How well do first-principles methods describe β-RuP4 (P-1)?

Volume
- calculated, hybrid DFT (HSE06): 15.37 Å³/atom
- calculated, vdW-DF-cx: 15.48 Å³/atom
- calculated, HSE06+D3: 14.86 Å³/atom
- calculated, DFT-PBE: 15.77 Å³/atom
- calculated, DFT (r2SCAN): 15.61 Å³/atom
- calculated, DFT-PBEsol: 15.32 Å³/atom
- calculated, B3LYP: 16.16 Å³/atom
- calculated, MACE-MPA-0 (machine-learned potential): 15.61 Å³/atom
- calculated, HSEsol: 15.1 Å³/atom
- calculated, PBE0: 15.37 Å³/atom
- calculated, DFT (LDA): 15.08 Å³/atom
- calculated, rVV10: 16.27 Å³/atom
- calculated, revPBE: 15.96 Å³/atom
- calculated, BEEF-vdW: 15.87 Å³/atom
- experiment: 15.44 Å³/atom (diffraction)

Band gap
- calculated, PBEsol+DMFT at 600 K with a fixed double counting, paramagnetic, on the r2SCAN structure: 1.30 eV
- calculated, rev-vdW-DF2: 1.05 eV
- calculated, HISS, on the r2SCAN structure: 2.40 eV
- calculated, G0W0@HSE06, on the r2SCAN structure: 1.85 eV
- calculated, DFT (LDA): 1.05 eV
- calculated, DFT (r2SCAN): 1.31 eV
- calculated, hybrid DFT (HSE06): 1.94 eV
- calculated, optB88-vdW: 1.06 eV
- calculated, DFT-PBEsol: 1.04 eV
- calculated, DFT-PBE: 1.08 eV
- calculated, r2SCAN+rVV10: 1.31 eV
- calculated, WC: 1.06 eV
- calculated, mBJ: 1.48 eV
- calculated, r2SCAN0, on the r2SCAN structure: 2.75 eV
- experiment: 0.64 eV (h, triclinic, powder, 400 to 550 K, thermal gap, twice the resistivity activation energy, resistivity vs temperature)

Density
- calculated, DFT (r2SCAN): 4.79 g/cm³
- calculated, DFT (LDA): 4.951 g/cm³
- calculated, DFT-PBEsol: 4.878 g/cm³
- calculated, hybrid DFT (HSE06): 4.861 g/cm³
- calculated, r2SCAN+rVV10: 4.82 g/cm³
- calculated, DFT-PBE: 4.739 g/cm³
- experiment: 4.84 g/cm³ (h (triclinic), 298 K, X-ray density)